When PbAl3Te4 (P-3m1) is calculated with r2SCAN+rVV10, the B is 23 GPa, the elastic shear modulus is 14 GPa and the Young's modulus E is 34 GPa. We ran r2SCAN on PbBeF4 (I41/a) and found that its B is 83 GPa, its elastic shear modulus is 14 GPa and its Young's modulus E is 38 GPa. When NbO10P3 (P2_1/c, no. 14) is calculated with r2SCAN, the B is 35 GPa, the elastic shear modulus is 23 GPa and the Young's modulus E is 57 GPa. Measurements on PdH (Fm-3m) find a bulk modulus of 130 GPa (298 K, DAC XRD compression). When PdH (R3m) is calculated with r2SCAN, the B is 125 GPa, the elastic shear modulus is 19 GPa and the Young's modulus E is 55 GPa. We ran r2SCAN on AlNaO8S2 (C2/m, no. 12) and found that its B is 51 GPa, its elastic shear modulus is 38 GPa and its Young's modulus E is 91 GPa. When BaPt2 (Fd-3m) is calculated with r2SCAN, the B is 116 GPa, the elastic shear modulus is 41 GPa and the Young's modulus E is 110 GPa. We ran r2SCAN on Cs2O3RbSb (P2_13, no. 198) and found that its B is 20 GPa, its elastic shear modulus is 10 GPa and its Young's modulus E is 25 GPa. We ran r2SCAN on antiperovskite InNNi3 and found that its B is 203 GPa, its elastic shear modulus is 72 GPa and its Young's modulus E is 194 GPa. We ran r2SCAN on CaLaMg2 (Fm-3m, no. 225) and found that its B is 31 GPa, its elastic shear modulus is 18 GPa and its Young's modulus E is 46 GPa. We ran r2SCAN on BF3Lu2O3 (R32, no. 155) and found that its B is 100 GPa, its elastic shear modulus is 46 GPa and its Young's modulus E is 120 GPa. Experiment gives ClLi (Fm-3m) a shear modulus of 19.3 GPa. Experiment gives ClLi (NaCl structure, Fm-3m) a Young's modulus of 47.97 GPa (polycrystal, 298 K, Voigt-Reuss-Hill average of single-crystal constants, from single-crystal elastic constants). Experiment gives ClLi (rocksalt, Fm-3m) a bulk modulus of 29.8 GPa (298 K, isothermal, from compiled compressibilities). When wurtzite ClLi is calculated with r2SCAN, the B is 26 GPa, the elastic shear modulus is 9 GPa and the Young's modulus E is 25 GPa. We ran r2SCAN on Ba2CeO5Rb2 (C2, no. 5) and found that its B is 49 GPa, its elastic shear modulus is 24 GPa and its Young's modulus E is 62 GPa. Experiment gives B2Os (Pmmn) a bulk modulus of 343 GPa (equation of state) and a Young's modulus of 410 GPa. We ran r2SCAN on hexagonal B2Os and found that its B is 339 GPa, its elastic shear modulus is 202 GPa and its Young's modulus E is 505 GPa. We ran r2SCAN+rVV10 on In4Ge5Se4Br2 (R-3m) and found that its B is 31 GPa, its elastic shear modulus is 18 GPa and its Young's modulus E is 44 GPa. When S3Ti (P2_1/m, no. 11) is calculated with r2SCAN+rVV10, the B is 44 GPa, the elastic shear modulus is 27 GPa and the Young's modulus E is 68 GPa. We ran r2SCAN on Cs2F6LuRb (Fm-3m, no. 225) and found that its B is 33 GPa, its elastic shear modulus is 13 GPa and its Young's modulus E is 34 GPa. When B2MoW (I4_1md, no. 109) is calculated with r2SCAN, the B is 344 GPa, the elastic shear modulus is 219 GPa and the Young's modulus E is 542 GPa. We ran r2SCAN on MgN4Zr3 (Pm-3m, no. 221) and found that its B is 245 GPa, its elastic shear modulus is 176 GPa and its Young's modulus E is 425 GPa. We ran r2SCAN on Cs2O4Te (P4_122, no. 91) and found that its B is 29 GPa, its elastic shear modulus is 13 GPa and its Young's modulus E is 33 GPa. When K2HfAs6O12 (P21/c) is calculated with r2SCAN, the B is 8 GPa, the elastic shear modulus is 5 GPa and the Young's modulus E is 12 GPa. When Ga3Ir2PdTi3 (P-62m, no. 189) is calculated with r2SCAN, the B is 185 GPa, the elastic shear modulus is 86 GPa and the Young's modulus E is 224 GPa. When AlAuZr (F-43m, no. 216) is calculated with r2SCAN, the B is 128 GPa, the elastic shear modulus is 60 GPa and the Young's modulus E is 156 GPa. We ran r2SCAN on LiMg2Pt3Sb3 (Imm2) and found that its B is 101 GPa, its elastic shear modulus is 34 GPa and its Young's modulus E is 92 GPa. We ran r2SCAN+rVV10 on Na2Se4SiZn (I-42m, no. 121) and found that its B is 34 GPa, its elastic shear modulus is 17 GPa and its Young's modulus E is 44 GPa.